DFT results

## HoCr₂Fe₁₀ (Immm)
DFT-PBE results
unit cell dimension a: 4.660 angstrom
length of lattice vector b: 8.329 angstrom
lattice parameter c: 8.418 angstrom

## ordered Hf₀.₅Ti₀.₅SiN₂O (P1)
DFT-PBE results
ρ: 4.443 g/cm^3
mean nearest-neighbour (NN) spacing: 1.746 angstrom
unit cell dimension a: 5.300 angstrom
length of lattice vector b: 5.439 angstrom
lattice parameter c: 5.574 angstrom
average distance from the Ti site to its 4 nearest neighbors: 1.932 angstrom

## Cd₂Zn (P6₃/mmc), at 6 GPa
DFT-PBE results
average volume per atom: 19 Å³/atom

## FeNiSi₂ (Pmn2₁), -4.5% (001) biaxial strain, out-of-plane dimension fixed
PET-OMat-S (machine-learned potential) results
total energy per atom referenced to zero strain: 71.42 meV atom⁻¹
avg. in-plane stress (+ = tension): -23.75 GPa

## ordered Zr₀.₅Ti₀.₅PdSi₂ (Pm)
DFT-PBEsol results
shortest bond length from Pd to its first coordination sphere: 2.466 angstrom
largest Pd–ligand distance in the first coordination shell: 2.740 angstrom

## SbAgSn2Al2 (P-6m2), at 6 GPa
DFT-PBE results
average volume per atom: 21 Å³/atom

## HfMo₂N₃ (P6̄m2)
WC results
remark: doubtful: it includes the strain energy of another functional's geometry
energy relative to the ordered P3̄m1 structure: 15.26 meV atom⁻¹

## cubic KTaO₃
MACE-MPA-0 (machine-learned potential) results
polycrystalline longitudinal sound velocity: 6.905 km s⁻¹
polycrystalline transverse sound velocity: 4.061 km s⁻¹
Debye characteristic temperature from elastic data: 568.5 K
measured: Debye temperature = 594 K (cubic perovskite, from elastic constants)

## SnSi₂ (P6/mmm)
PW91 results
E_f: 0.5 eV per atom

## ScGe2SbTe5 (P3m1), +0.5% uniaxial strain along [11-20]
DFT (LDA) results
conduction-band effective mass: 0.21 m_e

## thenardite-type Ag₂SO₄
DFT (LDA) results
remark: doubtful: it includes the strain energy of another functional's geometry
E_f: -1.1 eV per atom
measured: formation enthalpy = -716 kJ/mol (298.15 K, evaluated thermochemical table)

## Fe₃Co₂Pd (P4/mmm)
DFT (LDA) results
remark: doubtful: it includes the strain energy of another functional's geometry
E_f: 0.1 eV per atom

## FeNiAsCl (Pmm2)
rev-vdW-DF2 results
remark: not the ground state
average volume per atom: 18 Å³/atom

## Ca₃PbF₈ (P4/mmm), [110]–[001] shear strain: +1.8%
PET-MAD-S 1.6 (machine-learned potential) results
total energy per atom referenced to zero strain: 0.463 meV atom⁻¹
stress in shear: 0.558 GPa

## ilmenite-type MnSnO₃, [112̄0]–[0001] shear strain: +2.25%
PBE+U results
remark: not the ground state
maximum atom-resolved spin moment: 4.515 Bohr magnetons

## FeSiO₃ (C2/c)
PBE+U results
maximum atom-resolved spin moment: 3.770 Bohr magnetons

## WS₂, two-dimensional crystal, -2% in-plane biaxial strain
GFN1-xTB (tight binding) results
lowest q = 0 optical phonon frequency ν_opt (minus sign if imaginary): 314.4 cm^-1

## LiAg₆Cd (P4/mmm)
PET-OMat-S (machine-learned potential) results
lowest q = 0 optical phonon frequency ν_opt (minus sign if imaginary): 67.70 cm^-1

## B2 LiAu
WC results
remark: doubtful: it includes the strain energy of another functional's geometry
E_f: -0.5 eV per atom

## HfNbC₂ (P4/mmm), +1.6% biaxial strain parallel to (100)
DFT-PBE results
average volume per atom: 12 Å³/atom

## CaAgOF (P4/nmm), on the lattice of PbAgOF
DFT-PBE results
mean nearest-neighbour (NN) spacing: 2.481 angstrom
average distance from the Ca site to its 4 nearest neighbors: 2.374 angstrom

## hexagonal close-packed Ru, at 2 GPa
DFT-PBE results
calculated bandgap energy: 0.0 eV
measured: Ru (hexagonal, P63/mmc) at ambient pressure: band gap = 0 eV (a metal, no gap)

## rutile TiO2 (P42/mnm), -0.75% biaxial strain in the (001) plane
DFT-PBE results
remark: doubtful
conduction-band effective mass: 0.84 m_e
measured: unstrained TiO2 (anatase, I41/amd): electron mass = 1 m_e (smallest effective mass, slightly oxygen-deficient)

## Ruddlesden-Popper Ba₂SnO₄ (I4/mmm), -2.4% biaxial strain parallel to (001)
rigid-ion Morse (force field) results
average volume per atom: 16 Å³/atom
measured: unstrained Ba2SnO4 (I4/mmm): volume = 16.17 Å³/atom (diffraction)

## ordered Si₀.₅Ge₀.₅ (Cm), -0.8% biaxial strain parallel to (001)
Tersoff (force field) results
average volume per atom: 21 Å³/atom

## hexagonal CdS
DFT-PBE results
remark: without LO-TO splitting
maximum zone-center phonon frequency (no LO-TO splitting): 281 cm^-1
measured: CdS (F-43m): highest zone-centre phonon = 246 cm⁻¹ (film, 4.1 nm, 100 K, in situ resonant Raman)

## Fe₈Co₅Pd₃ (Cmm2)
DFT-PBE results
calculated bandgap energy: 0.0 eV

## FeVOF₅ (P3₁)
PBE+U results
maximum atom-resolved spin moment: 4.420 Bohr magnetons

## LiFe₂ZnAs₂ (P4mm), [001] axis strained by +2%, remaining dimensions unchanged
MACE-MPA-0 (machine-learned potential) results
remark: without LO-TO splitting
maximum zone-center phonon frequency (no LO-TO splitting): 357 cm^-1

## MgCo₆Si₆ (P6/mmm)
DFT-PBE results
remark: doubtful: it includes the strain energy of another functional's geometry
E_f: -0.3 eV per atom

## MoAl₂ (Fm3̄m)
DFT-PBEsol results
remark: doubtful
net spin moment: 0.2 Bohr magnetons per atom

## LaAsTe (Pnma), +1.2% biaxial strain parallel to (001)
DFT-PBE results
total energy per atom referenced to zero strain: 2.903 meV atom⁻¹
avg. in-plane stress (+ = tension): 1.346 GPa